Hf₆ZrC₇ in R3̄m, no. 166 / PET-MAD-S 1.6 (machine-learned potential) / B_0: 217 GPa
Sc₂PtZn, (110) slab, ≈9 Å thick, Sc → Lu substitution at the outermost Sc sites / PBE / near-Fermi-level density of states (DOS, window half-width ≈ 0.2 eV): 0.628 states/eV per atom
cubic perovskite BaMoO₃, neutral vacancy on the Mo sublattice, relative to the pure elements, supercell of 40 atoms / PBEsol (remark: doubtful: the cell's symmetry or starting geometry may have kept it from a lower structure) / E_f: 2.5 eV
wurtzite GaP in P63mc / PBEsol (remark: doubtful: it includes the strain energy of another functional's geometry) / E_form: -0.4 eV atom⁻¹ [experimental value: GaP (cubic, F-43m): formation enthalpy -102.5 kJ/mol (298 K)]
TiMoN₂ in P3m1, no. 156, vanadium substitutional on Mo (site 2 of 2), substituted fraction x = 1/8 / r2SCAN / length of lattice vector a: 2.868 angstrom / c: 11.01 angstrom / average distance from the dopant site to its 6 nearest neighbors: 2.155 angstrom / relative change in volume per atom: -0.750 %
InGa₅S₆, two-dimensional crystal / PW91 (remark: doubtful: it includes the strain energy of another functional's geometry) / ΔE_mix vs. isostructural 2D InS and 2D GaS: 7.574 meV atom⁻¹
trigonal lithium niobate, neutral interstitial O, 40-site supercell / PBEsol / theoretical maximum gap around the Fermi energy: 2.779 eV / theoretical E_LUMO − E_HOMO: 2.779 eV [experimental value: undoped LiNbO3 (R3c): optical gap 3.78 eV (single crystal, indirect, non-reduced crystal, optical absorption)]
Au₂In₃Sn in R3m, no. 160 / PET-OMAD-S (machine-learned potential) / mean atomic volume: 24 A^3/atom
KC in Immm, no. 71, (100) surface plane, 7.0 Å thick film / HSE03 / theoretical electronic band gap: 3.6 eV
ZrTa₂C₃ in P3̄m1, no. 164 / r2SCAN / mean atomic volume: 12 A^3/atom
galena (PbS) in Fm-3m, (110) surface, 12.5 Å film / PBE / IP: 4.3 eV [experimental value: PbS (Fm-3m): ionisation energy 5 eV (photoemission threshold)]
KNaTe in Pnma, no. 62, (001) surface plane, 13.9 Å thick film / LDA / theoretical lowest direct band-gap energy E_dir: 1.729 eV
ordered Hf₀.₅Zr₀.₅S₂ in P3̄m1, no. 164, neutral vacancy on the S sublattice (next to 3 Hf), 24-site supercell / HSE06 (remark: doubtful: the moment doesn't fit the electron count, so bands are partly filled on this k-mesh) / theoretical maximum gap around the Fermi energy: 0.539 eV / theoretical E_LUMO − E_HOMO: 0.000 eV / total spin moment m_s of the cell: 1.5 μB / largest local spin magnetic moment μ_spin: 0.174 μB
CdHgZnTe₃ in Imm2, no. 44, (010) surface plane, 4.6 Å thick film / MACE-MPA-0 (machine-learned potential) / surface energy σ: 0.1 J m-2
hafnium germanate (HfGeO₄) in Cmmm, no. 65, (100) surface plane, 13.1 Å thick film / HSE06@PBE / theoretical lowest direct band-gap energy E_dir: 2.654 eV
Li3TlTe3 in Pm-3m, Pb substituting for Tl, 1 in 8 / r2SCAN+rVV10 (remark: doubtful) / near-Fermi-level density of states (DOS, window half-width ≈ 0.4 eV): 0.348 states/eV per atom
Li3AlGa2S3Se3 in Cm, (010) surface, 11.0 Å film / r2SCAN / surface energy σ: 0.1 J m-2
ordered In₀.₈Ga₀.₂As₀.₄Sb₀.₆ in R3m, no. 160 / PET-OMat-S (machine-learned potential) (remark: without LO-TO splitting) / maximum zone-center phonon frequency (no LO-TO splitting): 203 cm-1
HPbOBr in Pnma, (100) surface, 10.9 Å film / PET-OMat-S (machine-learned potential) / surface energy σ: 0.2 J m-2
KBi2 in Fd-3m, neutral Bi interstitial, 24-atom cell / PBE (remark: doubtful: the k-mesh, or the interpolation on it, may be too coarse) / near-Fermi-level density of states (DOS, window half-width ≈ 0.4 eV): 0.411 states/eV per atom
rocksalt indium nitride in Fm3̄m, no. 225, (001) surface plane, 7.1 Å thick film / LDA (VWN) (remark: doubtful: it includes the strain energy of another functional's geometry) / surface energy σ: 1.1 J m-2
WGeSi, (100) slab, ca. 8 Å thick / LDA / near-Fermi-level density of states (DOS, window half-width ≈ 0.2 eV): 0.555 states/eV per atom
Sb₃Ga₃Se₆Te₂S, two-dimensional crystal / PBE+D3(BJ) (remark: doubtful) / IP: 4.6 eV
fluorite-type PtAl2 in Fm-3m, (111) surface, 10.2 Å film / PBEsol / theoretical electronic band gap: 0.0 eV [experimental value: bulk PtAl2 (Fm-3m): band gap 0 eV (a metal, no gap)]
tungsten disulfide (WS₂) in P6₃/mmc, no. 194, two-dimensional crystal, 2 ML / HSE06 / EA: 3.7 eV [experimental value: WS2 (R3m): electron affinity 3.62 eV (film, 1 layer, inverse photoemission with UPS)]
ordered Ge₀.₁Si₀.₉ in I4̄, no. 82, Sb substitutional on Si (site 1 of 3), substituted fraction x = 1/27 / LDA (remark: doubtful: it includes the strain energy of another functional's geometry) / substitutional energy: 0.9 eV
FeBiSbTe₄ in R3m, no. 160, two-dimensional crystal, 1-layer-thick film / rev-vdW-DF2 / workfunction: 4.6 eV
rock-salt TiN in Fm-3m, (001) surface, 6.4 Å film / rev-vdW-DF2 / near-Fermi-level density of states (DOS, window half-width ≈ 0.2 eV): 0.410 states/eV per atom
BaAg2S2 in P-3m1 / PBE / length of lattice vector a: 4.417 angstrom / c: 7.272 angstrom / mass per unit volume: 5.638 g/cc / mean nearest-neighbour (NN) spacing: 2.777 angstrom / separation of the closest pair of atoms: 2.680 angstrom [experimental value: a = 4.386, c = 7.194 Å (X-ray diffraction)]
TbYNi4 in F-43m / PET-OMat-S (machine-learned potential) / E_form: -0.4 eV atom⁻¹
zincblende cadmium selenide in F4̄3m, no. 216, (110) surface plane, 4.3 Å thick film / PBEsol / IP: 5.7 eV [experimental value: CdSe (phase not stated): ionisation energy 6.62 eV (single crystal, (110) face, 1x1 surface)]
diamond cubic silicon in Fd3̄m, no. 227, (001) surface plane, 21.7 Å slab, dangling bonds saturated with H / PBEsol / γ (relative to bulk and molecular H₂): 0.494 J m-2